Simulation summary

compound  space group  functional  atomic volume [Å³ per atom]  expt.
ordered Ga₀.₂₅Al₀.₇₅P₀.₂₅As₀.₇₅  Pm  PET-OMAD-S (machine-learned potential)  22.2  -
HfB2  Cmmm  DFT (PBE)  9.9  HfB2 (P6/mmm): volume = 9.90 Å³/atom (diffraction)